DFT results

formula	symmetry	method	volume [Å^3/atom]	lab value
matlockite-type barium fluoroiodide	P4/nmm, tetragonal	r²SCAN+rVV10	28.5	volume = 28.74 Å³/atom (diffraction)